DFT results

## Sr6N3H2I in P-3m1
HSE results
calculated smallest direct band-gap energy E$_g$,dir: 2.82 eV

## I$_3$Br in Pmm2, non-spin-polarized
r2SCAN+rVV10 results
ΔE$_f$: 0.02 eV/atom

## NaSr$_2$GdTe$_4$ in I4/mmm
r2SCAN+rVV10 results
net spin moment: 0.00 Bohr magnetons per atom

## K$_2$CoO$_3$ in Cmme
r2SCAN+U results
net spin moment: 0.00 Bohr magnetons per atom

## LuCl$_3$ in R$\bar{3}$
r2SCAN+D4 results
theoretical density: 4.03 g/cm^3
formation energy with respect to competing phases: -1143 meV atom⁻¹
lab value: LuCl3 (C2/m): density = 3.98 g/cm³ (given as specific gravity)

## CeIr$_2$B$_2$ in Fddd
r²SCAN results
volume: 15.1 Å3/atom
lab value: volume = 15.02 Å³/atom (diffraction)

## UBN$_2$ in P2$_1$/m
r²SCAN results
net spin moment: 0.00 Bohr magnetons per atom

## Mn$_2$V$_3$O$_5$ in Immm
r2SCAN+U results
net spin moment: 0.70 Bohr magnetons per atom